[MACE-MPA-0 (machine-learned potential)] tetragonal PbTiO3 [P4mm, tetragonal]: volume = 14.4 A^3/atom; vs expt.: volume 12.68 Å³/atom (298 K, diffraction)
[PET-OMat-S (machine-learned potential)] La2Ni2Au [Cmmm, orthorhombic]: volume = 21.7 A^3/atom
[r2SCAN] Hf2CoIrNi2Si6 [R3m, rhombohedral], SL with (m, n) = (1, 1): volume = 15.0 A^3/atom
[r2SCAN] AgCuAuI2Br2 [C2, monoclinic], SL with (m, n) = (1, 1): volume = 30.8 A^3/atom
[AM05] Ru2BC [P-6m2, hexagonal], SL with (m, n) = (1, 1): volume = 9.7 A^3/atom
[PET-OMat-S (machine-learned potential)] Sc2Ti2GaGe [P4mm, tetragonal], SL with (m, n) = (1, 1): volume = 19.0 A^3/atom
[HSE06+D3] ordered Hf0.5Ti0.5S2 [P-3m1, trigonal], SL with (m, n) = (1, 1): volume = 21.1 A^3/atom
[LDA] ordered Ta2Mo0.5W0.5Fe [P4/mmm, tetragonal], SL with (m, n) = (1, 1): volume = 14.8 A^3/atom
[HSE06] ordered Mg0.5Cd0.5Y3Al2 [P4/mmm, tetragonal], SL with (m, n) = (1, 1): volume = 24.4 A^3/atom
[PBEsol] TaWRu4In2 [R-3m, rhombohedral], SL with (m, n) = (2, 2): volume = 15.5 A^3/atom
[r2SCAN+D3(BJ)] Ru2Si [Pnma, orthorhombic]: volume = 12.8 A^3/atom
[r2SCAN] Hg5ZnSeSTe4 [P3m1, trigonal], SL with (m, n) = (1, 1): volume = 31.7 A^3/atom
[SevenNet-0 (machine-learned potential)] Fe6RuIr [P-6m2, hexagonal], SL with (m, n) = (1, 1): volume = 12.0 A^3/atom
[PET-OMat-S+D3(BJ) (machine-learned potential)] Cs2AuCuTeSe [C2/m, monoclinic], SL with (m, n) = (2, 2): volume = 39.3 A^3/atom
[PBEsol] ScTlCu2O4 [P-3m1, trigonal], SL with (m, n) = (1, 1): volume = 13.8 A^3/atom
[vdW-DF-cx] CsRbAgCuTe2 [P-6m2, hexagonal], SL with (m, n) = (2, 2): volume = 32.8 A^3/atom
[r2SCAN] NaCuMnTe2 [P3m1, trigonal]: volume = 25.7 A^3/atom
[HSE06] rutile TiO2 [P4_2/mnm, tetragonal]: volume = 10.3 A^3/atom; vs expt.: volume 10.39 Å³/atom (300 K, diffraction)
[r2SCAN] CsKAgF5 [Pmm2, orthorhombic], SL with (m, n) = (2, 2): volume = 20.1 A^3/atom
[EAM (force field)] Ti2Pt2CuPdAu2 [P-4m2, tetragonal], SL with (m, n) = (2, 2): volume = 15.7 A^3/atom
[HSE06+D3(BJ)] ordered Ta0.5Nb0.5SeS [Pm, monoclinic], SL with (m, n) = (2, 2) (remark: doubtful: this method may have relaxed the cell to another structure than the given one): volume = 19.0 A^3/atom
[PET-OMat-S (machine-learned potential)] CrB-type VB: volume = 9.1 A^3/atom; vs expt.: volume 9.43 Å³/atom (diffraction)
[PET-MAD-S 1.6 (machine-learned potential)] CaCu2Sn2 [C2/m]: volume = 21.1 A^3/atom
[PET-OMat-S (machine-learned potential)] RhNi3 [I4/mmm, tetragonal]: volume = 11.7 A^3/atom